{"compound": "Cu2NiO4", "space_group": "Imma", "system": "-1.5% biaxial strain in the (001) plane, other dimensions held", "method": "MACE-MPA-0 (machine-learned potential)", "remark": "doubtful: it relaxed to a cell whose proportions differ from the given one's by over 8%", "elastic strain energy [meV per atom]": 4.889, "avg. in-plane stress (+ = tension) [GPa]": -5.315}
{"compound": "monoclinic GeSi2O6", "space_group": "C2", "system": "under uniaxial strain of -3% in the [100] direction, other dimensions fixed", "method": "PBE", "remark": "doubtful", "hole effective mass mh* harmonically averaged over directions [m₀]": 3.587}
{"compound": "rhombohedral CuNbO3", "space_group": "R-3c", "method": "PBE", "remark": "doubtful", "hole effective mass mh* harmonically averaged over directions [m₀]": 2.521}
{"compound": "RbCd2AsSe", "space_group": "I-4m2", "method": "PET-OMAD-S (machine-learned potential)", "ΔEf [eV atom⁻¹]": -0.4}
{"compound": "Ge3SiO8", "space_group": "C2/m", "system": "+2% uniaxial strain along [001], other dimensions held", "method": "PBE", "average electron effective mass [m₀]": 0.25}
{"compound": "tetragonal Ba2SrTi3O9", "space_group": "P4mm", "method": "LDA", "volume per atom [Å³ per atom]": 12}
{"compound": "tetragonal Sr2PbTiO6", "space_group": "I4/m", "method": "PBE", "softest optical mode frequency at q = 0 (negative if unstable) [cm-1]": -86.92}
{"compound": "trigonal ordered Sc0.25In0.5Ga0.25N", "space_group": "P3m1", "system": "P = 7.5 GPa", "method": "PBE", "cell parameter a [Å]": 3.418, "c-axis length [Å]": 11.02, "ρ [g/cm³]": 5.963, "mean nearest-neighbour distance [Å]": 2.043, "distance from gallium to the closest atom in its first coordination shell [Å]": 1.926, "distance from gallium to the furthest atom in its first coordination sphere [Å]": 2.046}
{"compound": "trigonal B2NP", "space_group": "P3m1", "method": "SevenNet-0 (machine-learned potential)", "ΔEf [eV atom⁻¹]": -0.3}
{"compound": "orthorhombic Li5PS4Cl2", "space_group": "Amm2", "system": "ε_[010] = -0.75%, uniaxial", "method": "PBE", "theoretical energy band gap [eV]": 2.6}
{"compound": "LaAu3SiAl", "space_group": "P2/m", "method": "PET-OMat-S (machine-learned potential)", "bulk elastic modulus [GPa]": 98}
{"compound": "monoclinic AgAuB4C4", "space_group": "P2/m", "method": "rSCAN", "density of states within about 0.2 eV of the Fermi energy [states/eV per atom]": 0.227}
{"compound": "orthorhombic ErFe2Co6As5", "space_group": "Pmmn", "method": "PBE", "cell parameter a [Å]": 3.677, "unit cell dimension b [Å]": 10.99, "c-axis length [Å]": 9.558}
{"compound": "rhombohedral GeNb2O6", "space_group": "R3", "method": "HSE06@PBE", "theoretical energy band gap [eV]": 3.5}
{"compound": "B20 manganese silicide", "space_group": "P213", "system": "(111)-plane biaxial strain: +2%", "method": "LDA", "magnetic moment per atom [Bohr magnetons per atom]": 0.5, "lab value": "unstrained MnSi (B20, P213): saturation moment per atom 0.2 μB (spontaneous moment per Mn; helimagnetic in zero field)"}
{"compound": "hexagonal ordered Si0.5Ge0.5", "space_group": "P63/mmc", "method": "PET-MAD-S 1.6 (machine-learned potential)", "GH [GPa]": 32.68, "Young's modulus E in the Hill approximation [GPa]": 86.79, "relative total energy (P3m1 phase taken as zero) [meV per atom]": 471.5}
{"compound": "rhombohedral Hf2TiNbN4", "space_group": "R3m", "system": "(0001)-plane biaxial strain: +1%", "method": "PBEsol", "theoretical energy band gap [eV]": 0.0}
{"compound": "rhombohedral RbYS2", "space_group": "R-3m", "system": "(11-20)-plane biaxial strain: -1%", "method": "GW (G0W0 from PBE)", "theoretical direct gap Eg,dir [eV]": 4.438}
{"compound": "SrCaO2", "space_group": "R-3m", "system": "at 4 GPa", "method": "PBEsol", "C33 [GPa]": 220.6, "C44 [GPa]": 88.61}
{"compound": "tetragonal ordered ZnS0.8Se0.2", "space_group": "I-4m2", "method": "PBE0", "theoretical direct gap Eg,dir [eV]": 3.721}
{"compound": "SnGe4SeTe4", "space_group": "Cm", "system": "-1% biaxial strain in the (010) plane", "method": "r2SCAN", "hole effective mass mh* harmonically averaged over directions [m₀]": 0.182, "elastic strain energy [meV per atom]": 1.413, "avg. in-plane stress (+ = tension) [GPa]": -0.737}
{"compound": "hexagonal cadmium(II) telluride (CdTe)", "space_group": "P63/mmc", "method": "PET-MAD-S 1.6 (machine-learned potential)", "volume per atom [Å³ per atom]": 29, "lab value": "CdTe (F-43m): volume 34.01 Å³/atom (diffraction)"}
{"compound": "monoclinic ordered Cd0.5Zn0.5O", "space_group": "Cm", "system": "(001)-plane biaxial strain: +0.75%", "method": "PBE", "elastic strain energy [meV per atom]": 0.526, "avg. in-plane stress (+ = tension) [GPa]": 0.864}
{"compound": "monoclinic InGaO3", "space_group": "C2/m", "system": "at 2.5 GPa", "method": "PBE", "cell parameter a [Å]": 13.08, "unit cell dimension b [Å]": 3.255, "c-axis length [Å]": 6.062, "ρ [g/cm³]": 6.112, "mean nearest-neighbour distance [Å]": 1.917, "distance from oxygen to the closest atom in its first coordination shell [Å]": 1.842}
{"compound": "NbReS4", "space_group": "P-6m2", "system": "at 1 GPa", "method": "LDA", "theoretical energy band gap [eV]": 0.0, "lab value": "NbReS4 (alloy, P-6m2): optical gap 1.03 eV (1 layer, FTIR absorption onset)"}
{"compound": "Ag", "space_group": "Im-3m", "method": "PBE", "ρ [g/cm³]": 9.948, "cell parameter a [Å]": 3.302, "lab value": "Ag (Fm-3m): density 10.5 g/cm³ (pure)"}
{"compound": "W2MoS6", "system": "sheet, +1.6% uniaxial strain in its plane, at right angles to a shortest lattice vector", "method": "PET-MAD-S 1.6 (machine-learned potential)", "elastic strain energy [meV per atom]": 3.087, "2D uniaxial stress σ (positive in tension) [N/m]": 2.073}
{"compound": "γ-trisilicon tetranitride", "system": "P = 4 GPa", "method": "PBE+D4", "remark": "doubtful", "hole effective mass mh* harmonically averaged over directions [m₀]": 0.774}
{"compound": "tetragonal MgCoTe2", "space_group": "P-4m2", "method": "MACE-MPA-0 (machine-learned potential)", "remark": "not the ground state", "volume per atom [Å³ per atom]": 30}
{"compound": "full-Heusler Co2FeSi", "method": "LDA", "cell parameter a [Å]": 5.489, "ρ [g/cm³]": 8.104, "mean nearest-neighbour distance [Å]": 2.377, "lab value": "a = 5.64 Å (L2_1 Heusler, powder X-ray diffraction)"}
{"compound": "Y3In5N8", "space_group": "Cmm2", "method": "LDA", "distance from nitrogen to the furthest atom in its first coordination sphere [Å]": 2.409}
{"compound": "orthorhombic CuInClBr", "space_group": "Amm2", "method": "TPSS", "remark": "doubtful: it includes the strain energy of another functional's geometry", "ΔEf [eV atom⁻¹]": -0.4}